Simulation summary

Bi2SeS2 (R-3m, rhombohedral), at 300 K by r2SCAN+rVV10 → κL 2.4 W/mK, kL (no isotope scattering) 2.4 W/mK, lattice contribution to the thermal conductivity with 100 nm grains 1.7 W/mK, lattice thermal diffusivity αL 1.6 mm²/s, CV per unit volume 1.46 MJ/(m³ K), specific-heat-weighted anharmonic phonon linewidth in percent of frequency 3.5 [experiment: Bi2SeS2 (Pnma): thermal conductivity 0.72 W/(m K) (polycrystal, 98% dense, 295 K, less the electrons' part, laser flash)]
NiCO3 (R-3c) by r2SCAN+U and HSE06 → band center of the strongest IR absorption 1415 cm⁻¹, intensity of the strongest infrared line 3134 km/mol, total infrared intensity 3841 km/mol, frequency of the highest polar LO mode 1581 cm⁻¹